{"formula": "TiW8", "sg": "I4/mmm", "xc": "EAM (force field)", "remark": "without LO-TO splitting", "highest zone-center phonon [cm⁻¹]": 284}
{"formula": "NbC", "sg": "P-6m2", "xc": "HSE06", "computed band gap [eV]": 0.00, "experimental value": "NbC (Fm-3m): band gap 0 eV (a metal, no gap)"}
{"formula": "GeI3", "sg": "R-3", "case": "(10-10)-plane biaxial strain: -1.5%", "xc": "r²SCAN+D3(BJ)", "energy relative to the unstrained cell [meV/atom]": 1.321, "mean in-plane stress, positive in tension [GPa]": -0.296}
{"formula": "BaLa2Hg4", "sg": "Immm", "xc": "HSE06", "computed band gap [eV]": 0.00}
{"formula": "Sc3InAl2N6", "sg": "Amm2", "case": "-2.4% uniaxial strain along [010]", "xc": "r2SCAN", "computed band gap [eV]": 1.03}
{"formula": "CaZrN2", "sg": "R-3m", "xc": "PBEsol", "computed band gap [eV]": 0.36}
{"formula": "Li2InNiF8", "sg": "Cmmm", "case": "P = 3 GPa", "xc": "HSE06", "magnetic moment [μB per atom]": 0.08}
{"formula": "TiPdSi", "sg": "P-62m", "xc": "r2SCAN", "bulk modulus [GPa]": 177}
{"formula": "Ti4NiGaN2", "sg": "P-6m2", "xc": "LAK", "density of states within about 0.2 eV of the Fermi level [states/eV per atom]": 0.630}
{"formula": "C2H7NS", "sg": "Cc", "case": "P = 3 GPa", "xc": "HSE06+D3", "computed smallest direct gap [eV]": 5.283, "hole mass (harmonic mean over directions) [m_e]": 1.089}
{"formula": "AgMnSi", "sg": "P4/nmm", "xc": "HSE06", "density of states within about 0.2 eV of the Fermi level [states/eV per atom]": 0.258, "spin polarisation near the Fermi level [%]": 44.38, "largest spin moment on one atom [μB]": 4.075}
{"formula": "2H-TaTe2", "xc": "HSE06+D3(BJ)", "density of states within about 0.2 eV of the Fermi level [states/eV per atom]": 0.731}
{"formula": "AgAlS2", "sg": "P42/m", "xc": "HSE06", "elastic constant C33 [GPa]": 55.01, "elastic constant C44 [GPa]": 2.13, "Poisson's ratio (Hill average)": 0.204, "longitudinal speed of sound in a polycrystal [km/s]": 2.192, "transverse speed of sound in a polycrystal [km/s]": 1.337, "elastic Debye temperature [K]": 140.7}
{"formula": "Ru2Ir9Co", "sg": "P4/mmm", "case": "(001)-plane biaxial strain: -1.2%", "xc": "PBEsol", "remark": "doubtful", "magnetic moment [μB per atom]": 0.05}
{"formula": "Cr2FeGaN", "sg": "P4/mmm", "xc": "HSE06", "remark": "doubtful: the result may owe much to the strain of another method's geometry", "density of states within about 0.2 eV of the Fermi level [states/eV per atom]": 0.270, "spin polarisation near the Fermi level [%]": -27.05}
{"formula": "monoclinic Cu2SiS3", "case": "+3.6% shear deformation between [100] and [010]", "xc": "r²SCAN+D3(BJ)-ATM", "electron effective mass [electron masses]": 0.28}
{"formula": "Sc5Ag4Zn", "sg": "P4/mmm", "xc": "r2SCAN", "bulk modulus [GPa]": 87}
{"formula": "Sb2S3", "sg": "R-3c", "xc": "HSE06", "onset of strong absorption (10 per μm) [eV]": 2.381, "reflectance at 589 nm [%]": 33.44, "refractive index at 589 nm": 3.740, "extinction coefficient at 589 nm": 0.090, "refractive index at 193 nm": 1.201, "extinction coefficient at 193 nm": 2.219, "experimental value": "Sb2S3 (amorphous): refractive index 3.148 (at 633 nm, ellipsometry)"}
{"formula": "ordered MgPb2I5.5Br0.5", "sg": "Pm", "xc": "r²SCAN+rVV10", "lowest optical phonon at the zone centre (negative if imaginary) [cm⁻¹]": 12.13}
{"formula": "tetragonal GdNbO4", "case": "(001)-plane biaxial strain: +1.2%", "xc": "PBEsol", "magnetic moment [μB per atom]": 1.17}
{"formula": "CoNi3Ge2", "sg": "P4mm", "case": "(001)-plane biaxial strain: +1.6%", "xc": "WC", "computed band gap [eV]": 0.00}
{"formula": "Li4RuO4", "sg": "I4/m", "xc": "SevenNet-l3i5 (machine-learned potential)", "lowest optical phonon at the zone centre (negative if imaginary) [cm⁻¹]": 171.1}
{"formula": "Cu2MnHfS4", "sg": "I-42m", "case": "(010)-plane biaxial strain: +1%", "xc": "vdW-DF-C09", "largest spin moment on one atom [μB]": 4.288}
{"formula": "PbSn2CdS4", "sg": "P2/m", "xc": "PET-OMAD-S (machine-learned potential)", "lowest optical phonon at the zone centre (negative if imaginary) [cm⁻¹]": 41.47}